Calculated properties

BaIn2O4 (Pnma) / r²SCAN / volume 14 Å³/atom; vs experiment: BaIn2O4 (P21/c): volume 14.68 Å³/atom (diffraction)
ZnInBr3 (Pnma) / r2SCAN+rVV10 / volume 27 Å³/atom
Tl2HfO3 (F-43m) / r²SCAN / volume 23 Å³/atom
Zr2Se (Pnnm) / r²SCAN / volume 20 Å³/atom; vs experiment: volume 19.98 Å³/atom (diffraction)
Cs3Al2H3F6 (P63/m) / r2SCAN+rVV10 / volume 25 Å³/atom
BiGa2S4 (P4/nnc) / r²SCAN / volume 25 Å³/atom
ordered Ga1.5Al0.5O3 (P2/c) / HSE06 / volume 10 Å³/atom
Ti2W2AlC3 (P-6m2) / r²SCAN / volume 12 Å³/atom
LiAs3O8 (P21/c) / HSEsol / volume 9 Å³/atom
Y4O (P-3m1) / r²SCAN / volume 27 Å³/atom
Ba7Ta8O24 (Pm-3m) / r²SCAN / volume 14 Å³/atom
Nb3Cu2Ag2 (Fmmm) / r²SCAN / volume 16 Å³/atom